Computed values

Formula	Space group	Case	Functional	Theoretical band gap [eV]	measured
quartz (SiO$_2$)	P3$_2$21, trigonal	(0001) surface plane, 5.5 Å film	HSE06@PBE	5.40	bulk SiO2 (α-quartz, P3121): band gap = 8.9 eV
rutile MgF$_2$	P4$_2$/mnm, tetragonal	-	r²SCAN	8.07	band gap = 12.4 eV (reflectance)
MoSeTe	P-3m1, trigonal	-	HSE06@PBE	0.77	-
CaHCl	P6$_3$/mmc, hexagonal	(11-20) surface plane, 3.8 Å film	HSE06@PBE	4.61	-